DFT results

1. Co2TiAl4 (Cm), uniaxial [001] strain of -0.75%: LDA V/N 12.7 Å³/atom
2. PbSn4Te5 (I4/mmm), under biaxial strain of +3% in the (100) plane: PET-MAD-S 1.6 (machine-learned potential) V/N 34.4 Å³/atom
3. delta′-NbN (P63/mmc): PBE V/N 10.8 Å³/atom; vs observed: volume = 10.55 Å³/atom (diffraction)
4. zincite (ZnO), under biaxial strain of +1.5% in the (11-20) plane: PET-OMAD-S (machine-learned potential) V/N 12.0 Å³/atom; vs observed: unstrained ZnO (P63mc): volume = 11.90 Å³/atom (298 K, diffraction)
5. beta-Li3PO4 (Pmn21), uniaxial [001] strain of +0.8%: PBE V/N 10.0 Å³/atom; vs observed: unstrained Li3PO4 (Pmn21): volume = 9.72 Å³/atom (diffraction)
6. YScBN3 (C2/m): PET-MAD-S 1.6 (machine-learned potential) V/N 10.8 Å³/atom
7. CoCu (Pmmn): RPBE V/N 11.9 Å³/atom
8. ordered In0.5Al0.5YN2 (P-4m2): r²SCAN V/N 14.9 Å³/atom
9. Fe5CoNi4 (P2/m): PBEsol V/N 10.7 Å³/atom
10. Co3Pd (Imm2), -3% uniaxial strain along [100]: MEAM (force field) V/N 12.2 Å³/atom
11. CaCNP (R3m): MACE-MPA-0 (machine-learned potential) V/N 19.6 Å³/atom
12. ordered Rb0.5Li0.5F (C2/c): PBEsol V/N 15.5 Å³/atom; vs observed: volume = 15.92 Å³/atom (diffraction)
13. Y2Sc3N5 (R-3m): PET-OMat-S+D3(BJ) (machine-learned potential) V/N 12.5 Å³/atom
14. Rb2PdAgF6 (I4/mmm), uniaxial [001] strain of -2%: r²SCAN V/N 16.3 Å³/atom
15. ordered Ga0.75Al0.25As0.25Sb0.75 (R3m), under biaxial strain of +3% in the (0001) plane: PBEsol V/N 28.4 Å³/atom
16. ordered GaP0.6As0.4 (R3m), uniaxial [1-100] strain of -1.5%: GFN1-xTB (tight binding) V/N 22.9 Å³/atom